Calculated properties

hexagonal K₂AgAuTe₂ (P6̄m2, #187) was studied in PBEsol, where its atomic volume equals 31 Å^3/atom.
Within PET-OMAD-S (machine-learned potential), La3In4Ge2 (C2/m) (-1.5% biaxial strain in the (001) plane) is found to have an E(ε) − E(0) of 5.653 meV/atom and a mean biaxial stress (tension positive) of -2.334 GPa.
Within r2SCAN, tetragonal Ba₂SeH₂ (I4/mmm, #139) (uniaxially strained by +0.8% along [100]) (remark: doubtful: two programs disagree under PBEsol) is found to have a directional harmonic mean hole mass ⟨1/mh*⟩⁻¹ of 2.367 m₀.
Within r2SCAN, hexagonal Zr₆CuBi₂ (P6̄2m, #189) (remark: without LO-TO splitting) is found to have a top zone-centre optical mode of 213 1/cm.
hexagonal ZnS (P6₃/mmc, #194) was studied in r2SCAN, where its atomic volume equals 20 Å^3/atom. Experimentally, ZnS (4-layer polytype, P63mc) has a volume of 19.81 Å³/atom (diffraction).
NiAs-type BaO (P63/mmc) (-1% biaxial strain in the (10-10) plane) was studied in DD-PBE0, where its computed Eg (direct) equals 4.279 eV. In experiments on unstrained BaO (NaCl type, Fm-3m), the smallest direct gap is 3.98 eV (single crystal, 2 K, direct gap at X point).
Within HSE06+D3(BJ), rhombohedral VS₂H (R3m, #160) is found to have an electron band mass of 0.76 m₀.
tetragonal Nb₂V₂Si₄As₃P (I4mm, #107) was studied in PBEsol, where its atomic volume equals 15 Å^3/atom.
CsCl-type SrTe (Pm3̄m, #221) was studied in LDA, where its electron band mass equals 0.35 m₀.
Within r²SCAN+rVV10, monoclinic AgCuSe₆ (C2/m, #12) (remark: doubtful: two programs disagree under rev-vdW-DF2) is found to have a unit-cell edge length a of 14.59 Å.
Within PET-OMat-S (machine-learned potential), LaLuNi4Ga2 (P-6m2) is found to have an atomic volume of 17 Å^3/atom.
Within r2SCAN, tetragonal Si (P4₂/mnm, #136) is found to have an energy at which optical absorption first reaches 10 per micrometre of 2.245 eV, a reflectivity at 589 nm of 37.72 %, a real refractive index (589 nm) of 4.162, a 589 nm extinction coefficient of 0.291, a real refractive index (193 nm) of 1.198 and a 193 nm extinction coefficient of 2.737. Experiment gives Si (Fd-3m) a refractive index of 3.5 (at 1300 nm).
triclinic C₈H₂₆Al₂N₄ (P1̄, #2) ((001) biaxial strain, ε∥ = +2%, ε⊥ = 0) was studied in r²SCAN+D3(BJ)-ATM, where its directional harmonic mean hole mass ⟨1/mh*⟩⁻¹ equals 3.217 m₀, its E(ε) − E(0) equals 0.414 meV/atom and its mean biaxial stress (tension positive) equals 0.374 GPa.
Within r2SCAN, Cs2Cu2ZrTe4 (C222) (-2.25% biaxial strain in the (001) plane, other dimensions held) is found to have a computed Eg (direct) of 1.806 eV.
rhombohedral La₂NiVO₆ (R3̄, #148) was studied in r2SCAN (remark: not the ground state), where its magnetization M equals 0.3 μB per atom.
Within MACE-MPA-0 (machine-learned potential), MnTiCl6 (R-3) (+3.38% shear strain between [11-20] and [0001]) is found to have an E(ε) − E(0) of 1.589 meV/atom and a tangential stress of 0.625 GPa.
Within r2SCAN, rhombohedral Y₂SeH₄ (R3̄m, #166) is found to have an atomic volume of 13 Å^3/atom.
tetragonal Ti₂Nb₂WRu₃ (P4mm, #99) (P4mm-ordered, unlike-pair fraction 33%) was studied in LDA, where its near-Fermi-level density of states (DOS, window half-width ≈ 0.4 eV) equals 0.651 states/eV per atom.
Within HSE12, RbK2Ag3C6 (C2/m) is found to have a computed Eg (direct) of 4.060 eV.
monoclinic Ca₂CoNi₃ (C2/m, #12) (uniaxially strained by +1.2% along [010]) was studied in HSE06, where its computed bandgap equals 0.0 eV.
Within r²SCAN+D3(BJ), trigonal CuGaAs₂Se₆ (P3̄1c, #163) (at the lattice parameters of CuGaP₂Se₆) is found to have a mean distance to the closest neighbouring atom of 2.370 Å and an average distance from the As site to its 4 nearest neighbors of 2.339 Å.
Mo2OsTe4 (P-1) was studied in HSE06, where its mass density equals 8.280 g cm⁻³, its mean distance to the closest neighbouring atom equals 2.662 Å, its unit-cell edge length a equals 7.083 Å, its b lattice parameter equals 7.084 Å, its cell parameter along the c axis equals 7.188 Å and its average distance from the Os site to its 9 nearest neighbors equals 2.698 Å.
Within r2SCAN, ZrIr2Pd (P4/mmm) is found to have an incompressibility of 254 GPa.
Within r2SCAN, rhombohedral TiNb₂Ru₄Al (R3̄m, #166) (+1% (0001) biaxial strain) is found to have a unit-cell edge length a of 4.411 Å, a cell parameter along the c axis of 21.34 Å, a mass density of 9.210 g cm⁻³, a mean distance to the closest neighbouring atom of 2.654 Å, a d_min(Al–first shell) of 2.670 Å and a longest center-to-vertex distance in the Al coordination polyhedron of 2.701 Å.
Within PBEsol, Pd5P (C2/m) is found to have a formation energy of -0.4 eV per atom.
Within PBEsol, cubic LuLi₆Se₈ (Fm3̄m, #225) is found to have a near-Fermi-level density of states (DOS, window half-width ≈ 0.4 eV) of 0.922 states/eV per atom.
orthorhombic Bi₂TeO₆ (Cmce, #64) (-2% (100) biaxial strain) was studied in GAM, where its computed bandgap equals 1.5 eV.
monoclinic C₃H₉ISn (P2₁/m, #11) was studied in r²SCAN+D3(BJ), where its unit-cell edge length a equals 6.655 Å, its mass density equals 2.549 g cm⁻³, its mean distance to the closest neighbouring atom equals 1.285 Å, its lattice angle β of the conventional cell equals 93.81 degrees and its d_min(I–first shell) equals 2.789 Å.
Within GFN1-xTB (tight binding), trigonal Ga₆NAs₅ (P3m1, #156) is found to have an atomic volume of 22 Å^3/atom.
Within PBEsol+DMFT, ScCoNiGe2 (I-4m2) is found to have a max. long-lived d moment (PM state) of 0.408 μB, a max. instantaneous d moment of 1.416 μB and a QP mass enhancement of 1.447.
tetragonal CuAlOSe (P4/nmm, #129) (at 2 GPa) was studied in TPSS, where its near-Fermi-level density of states (DOS, window half-width ≈ 0.2 eV) equals 0.219 states/eV per atom.
tetragonal VCr₂CoRh₄ (I4/mmm, #139) (at 1.5 GPa) was studied in r2SCAN (remark: doubtful), where its near-Fermi-level density of states (DOS, window half-width ≈ 0.2 eV) equals 1.043 states/eV per atom, its DOS spin polarization near EF equals 3.59 % and its largest local spin magnetic moment μ_spin equals 2.627 μB.